DFT results

NiCu7 (Cmmm) by TPSS => density of states within about 0.2 eV of the Fermi level 0.374 states/eV per atom
MoAg (Cmmm) by LDA => density of states within about 0.2 eV of the Fermi level 0.658 states/eV per atom, mean Fermi velocity 5.876 10⁵ m/s
HgSbSe2 (P3m1) by RPBE => density of states within about 0.2 eV of the Fermi level 0.603 states/eV per atom, mean Fermi velocity 2.719 10⁵ m/s
TiSTe, two-dimensional crystal, uniaxial Δa/a_0 = +3%, with a the shortest lattice vector by PBEsol (remark: doubtful) => density of states within about 0.2 eV of the Fermi level 0.332 states/eV per atom
Nb2WMo2 (R-3m), (0001)-plane biaxial strain: -1% by PBEsol => density of states within about 0.2 eV of the Fermi level 0.526 states/eV per atom, mean in-plane stress, positive in tension -3.460 GPa
ScNi2Si2 (I4/mmm) by PW91 => density of states within about 0.2 eV of the Fermi level 0.689 states/eV per atom
CoAgCu6 (P4/mmm), -1% biaxial strain in the (001) plane by PBEsol (remark: doubtful) => density of states within about 0.2 eV of the Fermi level 0.607 states/eV per atom, spin polarisation near the Fermi level -60.20 %
ReMnPt4Ga2 (R-3m), at 1.5 GPa by PBE => density of states within about 0.2 eV of the Fermi level 0.672 states/eV per atom, spin polarisation near the Fermi level -3.64 %
Ti2Ni2GeSi3 (Pm) by r2SCAN => density of states within about 0.2 eV of the Fermi level 0.580 states/eV per atom
MoReSe4 (P-6m2) by PBE+SOC => density of states within about 0.2 eV of the Fermi level 0.564 states/eV per atom
fluorite-type PtSn2, (001)-plane biaxial strain: -1.6% by PBE => density of states within about 0.2 eV of the Fermi level 0.360 states/eV per atom, mean Fermi velocity 8.720 10⁵ m/s, energy relative to the unstrained cell 4.119 meV/atom, mean in-plane stress, positive in tension -1.975 GPa
RuNbO4 (Cmmm), +1.5% shear strain between [100] and [010] by PBE => density of states within about 0.2 eV of the Fermi level 0.568 states/eV per atom, spin polarisation near the Fermi level -45.45 %, largest spin moment on one atom 0.803 μB, energy relative to the unstrained cell 0.204 meV/atom, shear stress 0.391 GPa
NiPt (P-6m2), +3.6% uniaxial strain parallel to [0001] by vdW-DF-C09 => density of states within about 0.2 eV of the Fermi level 1.830 states/eV per atom, mean Fermi velocity 2.480 10⁵ m/s, spin polarisation near the Fermi level -76.40 %, largest spin moment on one atom 0.801 μB, uniaxial stress, positive in tension 9.404 GPa [experimental value: unstrained Ni0.5Pt0.5 (alloy, Fm-3m): ordered moment = 0.28 μB (for Ni, magnetic diffuse neutron scattering)]
CrFeB8 (C2/m) by PW91 => density of states within about 0.2 eV of the Fermi level 0.116 states/eV per atom
NiAs-type CrTe by PBE => density of states within about 0.2 eV of the Fermi level 0.558 states/eV per atom, mean Fermi velocity 3.750 10⁵ m/s, spin polarisation near the Fermi level 41.73 %, largest spin moment on one atom 3.361 μB [experimental value: ordered moment = 2.45 μB (NiAs type, for Cr)]
ZrIrSi2 (Pmn21) by r2SCAN => density of states within about 0.2 eV of the Fermi level 0.388 states/eV per atom
TiPt2Pd (P4mm), keeping the TiCo2Pd lattice by SCAN (remark: doubtful) => density of states within about 0.2 eV of the Fermi level 0.853 states/eV per atom, largest spin moment on one atom 0.351 μB
Ge2C3 (R3m), (0001)-plane biaxial strain: -2% by r2SCAN => density of states within about 0.2 eV of the Fermi level 0.144 states/eV per atom
PtCu2 (Immm) by PBEsol => density of states within about 0.2 eV of the Fermi level 0.431 states/eV per atom, mean Fermi velocity 6.237 10⁵ m/s
ordered Ta0.8Nb0.2C (C2/m) by PBEsol => density of states within about 0.2 eV of the Fermi level 0.322 states/eV per atom
Sr2TiNbO6 (I4/m), -1% uniaxial strain parallel to [100] by PBEsol => density of states within about 0.2 eV of the Fermi level 0.211 states/eV per atom, energy relative to the unstrained cell 1.065 meV/atom, uniaxial stress, positive in tension -2.434 GPa
Zr2NbHfSi4 (Pm) by PBEsol => density of states within about 0.2 eV of the Fermi level 0.405 states/eV per atom
TiPdGe2 (Pmn21) by LDA => density of states within about 0.2 eV of the Fermi level 0.355 states/eV per atom
CaTlBi (F-43m) by LDA (remark: doubtful) => density of states within about 0.2 eV of the Fermi level 0.460 states/eV per atom